Calculated properties

| Compound | Symmetry | Case | Method | Result | lab value |
|---|---|---|---|---|---|
| trigonal La₃MgAl₂O₉ | P3̄m1 | - | DFT-r2SCAN | plasma frequency 1.59 eV; vF,rms 1.61 ×10⁵ m/s; ρλ 33.5 ×10⁻¹⁶ Ω m²; min. plasma freq. 1.24 eV; ωp,max 1.74 eV; product of bulk resistivity and mean free path (ρ0λ) along the optimal axis 28.7 ×10⁻¹⁶ Ω m² | - |
| orthorhombic ZrFeAs | Pnma | - | DFT-r2SCAN | 4p orbital population per As atom (occupied states) 3.8; arsenic 4p band centre (filled states only, Fermi level at zero) -4.84 eV | - |
| orthorhombic NbNiSb | Pnma | - | DFT-r2SCAN | unscreened free-electron (Drude) plasma energy 1.81 eV; lowest principal unscreened plasma frequency 1.69 eV; lowest plasmon excitation energy 19.38 eV; solar absorptance of an opaque sample 45 %; visible transmittance T_vis at a film thickness of 10 nm 23 %; width of the hyperbolic region 0.00 eV | - |
| triclinic KC₄N₃ | P1̄ | - | r2SCAN shifted to the HSE06 gap | zero-frequency electronic refractive index 1.63; electronic part of the relative permittivity (εel) 2.67; refractive index n (λ = 589 nm) 1.66; long-wavelength birefringence 0.362; birefringence at a wavelength of 589 nm 0.395; Vd 29 | - |
| monoclinic Na₂ZnSi₂O₆ | C2/c | - | r2SCAN shifted to the HSE06 gap | index of refraction at 589 nm for light polarized 27° from the c-axis 1.55; n (λ = 589 nm, E at 29° to a) 1.56; refractive index at 589 nm for light polarized along b 1.57 | - |
| orthorhombic Y₅ScAu₆ | Immm | - | DFT-r2SCAN | Y 4d projected DOS at the Fermi level (states/eV per Y atom) 0.64; Sc 3d projected DOS at the Fermi level (states/eV per Sc atom) 0.69; Au 5d projected DOS at the Fermi level (states/eV per Au atom) 0.075 | - |
| tetragonal BaSr₂Al | P4/mmm | - | DFT-r2SCAN | magnitude of e²qQ/h at the Al site 3.89 MHz; highest Al NQR frequency 1.17 MHz | - |
| orthorhombic CaHfF₆ | Cmme | - | DFT-r2SCAN | r2SCAN band gap before spin-orbit correction 7.94 eV | - |
| monoclinic TlMnF₄·H₂O | C2/c | - | r2SCAN+U | V/N 12.6 Å^3/atom | volume = 12.66 Å³/atom (diffraction) |
| monoclinic Mn₃Al₄Cr₂O₁₂ | C2/m | - | r2SCAN+U | V/N 10.2 Å^3/atom | - |
| orthorhombic GdMnGe₂O₇ | Cmme | - | r2SCAN+U | magnitude of e²qQ/h at the Mn site 20.0 MHz; highest Mn NQR frequency 5.98 MHz; EFG tensor eigenvalue Vzz for Ge -10.1 ×10²¹ V/m²; asymmetry parameter η of the Ge EFG tensor 0.31; magnitude of e²qQ/h at the Ge site 47.6 MHz; highest Ge NQR frequency 7.88 MHz | - |
| Y2PtGe | P21/m | - | DFT-r2SCAN | volume-normalised absorption cross-section of a small spherical particle in water over 400–700 nm 20 μm²/μm³; volume-normalised absorption cross-section of a small spherical particle in water over 700–1350 nm 4.8 μm²/μm³ | - |
| orthorhombic Ba₂ZnSb₂ | Cmc2₁ | - | r2SCAN + SOC | valence-band split-off energy 0.46 eV; valence-band spin splitting 15 meV; linear spin-splitting coefficient for holes 0.51 eV Å; spin splitting of the conduction band 12 meV; coefficient α of the linear-in-k spin splitting in the conduction band 0.41 eV Å | - |
| tetragonal SrAu₂S₄ | I4₁/a | - | DFT-r2SCAN | 16 component of the elastic stiffness tensor in Voigt notation 11.7 GPa | - |
| monoclinic Mg₈Pd₂Au | C2/m | - | DFT-r2SCAN | volume-normalised absorption cross-section of a small spherical particle in water over 400–700 nm 19 μm²/μm³; volume-normalised absorption cross-section of a small spherical particle in water over 700–1350 nm 2.7 μm²/μm³ | - |
| orthorhombic NbMo₂Ge₆ | C222 | - | DFT-r2SCAN | imaginary dielectric function ε2 (interband only) at 3 eV 24; imaginary dielectric function ε2 (interband only) at 5 eV 19 | - |
| trigonal Rb₃TlOs₂O₈ | P3̄m1 | - | DFT-r2SCAN | mh (∥ ab) 26 m_0; hole effective mass along the c axis 35 m_0 | - |
| Mg3PdCu2In3 | P-62m | - | DFT-r2SCAN | Pd 4d projected DOS at the Fermi level (states/eV per Pd atom) 0.14; Cu 3d projected DOS at the Fermi level (states/eV per Cu atom) 0.095; In 5s projected DOS at the Fermi level (states/eV per In atom) 0.13; In 5p projected DOS at the Fermi level (states/eV per In atom) 0.43 | - |
| NiGeTe4 | P2/m | - | r2SCAN+rVV10 | volume-normalised absorption cross-section of a small spherical particle in water over 400–700 nm 18 μm²/μm³; volume-normalised absorption cross-section of a small spherical particle in water over 700–1350 nm 4.8 μm²/μm³ | - |
| tetragonal Rh₂FeIn | P4/mmm | - | DFT-r2SCAN | heat of formation -0.37 eV/atom | - |
| SrGa2P2 | R-3m | - | r2SCAN + SOC | valence-band spin splitting 0.00 meV; linear spin-splitting coefficient for holes 0.00 eV Å; spin splitting of the conduction band 0.00 meV; coefficient α of the linear-in-k spin splitting in the conduction band 0.00 eV Å | - |
| tetragonal V₂Se | P4/nmm | - | DFT-HSE06 | max abs(m) in V atomic spheres 1.41 Bohr magnetons; max abs(m) in Se atomic spheres 0.13 Bohr magnetons | - |
| β-TiBr₃ | - | - | r2SCAN+U+rVV10 | molecular-field ordering temperature 640 K; paramagnetic Curie temperature θp -700 K; energy width of the spin-wave spectrum 315 meV; maximum spin wave speed c_max 150 km/s | - |
| trigonal Tl₃Mg₂ZnF₉ | P3̄m1 | - | DFT-r2SCAN | V/N 13.7 Å^3/atom | - |
| cubic Rb₂UBr₆ | Fm3̄m | - | r2SCAN+U | magnetic moment per atom 0.22 μB/atom | - |
| orthorhombic Na₂LiCuBr₅ | Cmc2₁ | - | r2SCAN+U+rVV10 | 3d orbital population per Cu atom (occupied states) 9.5; VBM-referenced center of mass of the occupied Cu 3d partial DOS -3.35 eV; 4p orbital population per Br atom (occupied states) 5.6; VBM-referenced center of mass of the occupied Br 4p partial DOS -1.78 eV | - |
| monoclinic NiBi₃ | P2₁/m | - | r2SCAN+rVV10 | imaginary dielectric function ε2 (interband only) at 3 eV 18; imaginary dielectric function ε2 (interband only) at 5 eV 6.1 | - |
| tetragonal Hf₃Ru₂Au | P4/mmm | - | DFT-r2SCAN | average QTAIM atomic volume of Hf 13.4 Å^3; average QTAIM atomic volume of Ru 21.3 Å^3; average QTAIM atomic volume of Au 23.8 Å^3 | - |
| monoclinic Ag₃TaI₂F₆ | C2/m | - | DFT-r2SCAN | valence-band hole effective mass at an angle of 2° to the reciprocal axis c* 0.73 m_0; b-axis hole mass mh,b 1.1 m_0; hole effective mass mh* at 2° from [100] 2.4 m_0 | - |
| RaEu2NiO5 | Immm | 151Eu Mössbauer spectrum | DFT-r2SCAN | Eu isomer shift relative to EuF₃ 1.0 mm/s | - |
| orthorhombic HfTi₁₂Sn₃ | Pmmm | - | DFT-r2SCAN | N(EF) with SOC 0.75 per eV per atom | - |
| tetragonal La₂NbPt₃Si₄ | P4̄m2 | - | DFT-r2SCAN | bulk elastic modulus 145 GPa | - |